Simulation summary

Compound  Space group  Method  Mean atomic volume [A^3/atom]  experiment
Cs2NiAs2  P21/c  r²SCAN  40  -
Mg5O3Se2  P-42m  r²SCAN+rVV10  17  -
Si7C  P-43m  r²SCAN  17  -
Y₂Si₅  I4₁/amd  r²SCAN  19  -
MnFeSbO₆  P2₁/c  r²SCAN+U  11  -
SrZrO₃  Imma  r²SCAN  14  SrZrO3 (Pnma): volume = 13.79 Å³/atom (diffraction)
CoTi₂WN₅  Cm  HSE  10  -
Bi₂Cu₂O₅  P4₂/m  r²SCAN+rVV10  13  -
Sr₃Au₂O₄  Pnnm  r²SCAN  18  -
Th2BTe  R-3m  r²SCAN+rVV10  27  -
Co₃Rh₅  C2/m  GGA-PBEsol  13  -
Sr₅MnO₆  Pca2₁  r²SCAN  17  -
V5GaSb2  I4/mcm  r²SCAN  16  -
BaTa₃Zn₅  P6/mmm  r²SCAN  21  -
Ba2WPN5  P-1  r²SCAN  18  -
Sr₃SnOS₄  Pca2₁  r²SCAN  24  -
AgGeF₃  Pa3̄  r²SCAN  16  -
β-CoSn₃  -  r²SCAN  21  -
NiCO₃·5H₂O  P1  r²SCAN+rVV10  8  -
Be₃Bi₂P₄  C2/c  r²SCAN+rVV10  20  -
Cr2MnGaC  P4/mmm  r²SCAN  13  -
Sr2MnO3  Pnma  r²SCAN  15  -
Sr₃CoNbN₄  P1̄  r²SCAN  18  -
Sc₂TaS₅  C2/m  r²SCAN+rVV10  21  -